DFT results

tetragonal perovskite BaTiO₃, ε_biax = -2.4% in the (110) plane, all other strains zero / HISS+SOC / calculated band gap 4.06 eV [experiment: BaTiO3 (P4mm): band gap = 3.3 eV (n-type)]
RhSb (P6₃/mmc) / HISS / volume 18.6 Å³ per atom [experiment: RhSb (Pnma): volume = 18.26 Å³/atom (diffraction)]
ordered Mg₀.₂₅Zn₀.₇₅O (P3m1), +0.75% axial strain in the [0001] direction / rigid-ion Morse (force field) / energy relative to the unstrained cell 0.182 meV/atom / uniaxial stress, positive in tension 0.674 GPa
Rb6Au2IBr3 (C2) / DFT-r2SCAN / calculated band gap 3.67 eV
Mg₂VO₃ (C2/m) / DFT-r2SCAN / volume 9.5 Å³ per atom
antifluorite Mg₂Si, (110) in-plane biaxial strain of +2% / HLE17 / calculated smallest direct gap 1.981 eV [experiment: unstrained Mg2Si (antifluorite, Fm-3m): smallest direct gap = 2.27 eV (E0 transition at k = 0, tentative assignment, electroreflectance)]
Ti₃Zn₂Sn (P4/mmm) / DFT-HSE06 / volume 16.6 Å³ per atom
ordered Sc₀.₅In₀.₅N (R-3m), (0001) in-plane biaxial strain of +1.5% / PET-OMAD-S (machine-learned potential) / energy relative to the unstrained cell 6.666 meV/atom / mean in-plane stress, positive in tension 5.865 GPa
Ni₄Zn₃Al (I4/mmm), at 7.5 GPa / DFT-PBEsol (remark: without LO-TO splitting) / top optical phonon 358 cm⁻¹
SnMoS₄ (Cm), (100) in-plane biaxial strain of +3% / rVV10 / calculated band gap 0.00 eV
La₂ScInN₄ (P4/mmm) / DFT-PBEsol / bulk modulus 143 GPa
Cs₂MgGeCl₆ (Fm-3m) / DFT-r2SCAN / energy of formation -1.85 eV per atom
PbRuF6 (R-3) / SevenNet-0 (machine-learned potential) / lowest optical phonon at the zone centre (negative if imaginary) 78.33 cm⁻¹
AuVO₃ (R-3) / r2SCAN+rVV10 / mean electron mass 2.70 electron masses
MgAu₂Al (P4/mmm) / PET-OMAD-S (machine-learned potential) / volume 16.5 Å³ per atom
Hf₂TaNbC₄ (I4/mmm) / PET-OMat-S (machine-learned potential) / elastic constant C44 163.0 GPa / Poisson's ratio (Hill average) 0.214 / longitudinal speed of sound in a polycrystal 6.570 km/s / transverse speed of sound in a polycrystal 3.963 km/s / elastic Debye temperature 572.0 K
RbBrF6 (R-3m), +3% biaxial strain in the (10-10) plane, other dimensions held / TPSSh / calculated smallest direct gap 5.028 eV
carobbiite (KF), (111) in-plane biaxial strain of +0.8% / DFT-r2SCAN / calculated smallest direct gap 6.862 eV [experiment: unstrained KF (rocksalt, Fm-3m): band gap = 10.7 eV]
Mg₂CdZnSe₄ (Amm2) / DD-RSH-CAM / calculated smallest direct gap 3.197 eV
SrIr₂Zn (R-3m) / DFT-PBEsol / energy of formation -0.17 eV per atom
CdAuSn (F-43m) / DFT-HSE06 / lowest optical phonon at the zone centre (negative if imaginary) 108.0 cm⁻¹
Na2HgSnS4 (I-4) / SevenNet-0 (machine-learned potential) / shear modulus (Hill average) 7.97 GPa / Young's modulus (Hill average) 21.90 GPa / elastic constant C11 43.12 GPa / elastic constant C12 23.88 GPa / elastic constant C13 25.94 GPa / elastic constant C33 28.73 GPa
K₃TaS₂Se₂ (Fmm2) / DFT-HSE06 / calculated smallest direct gap 3.174 eV
MgZn3Zr4Rh4 (I4mm) / DFT-r2SCAN (remark: without LO-TO splitting) / top optical phonon 316 cm⁻¹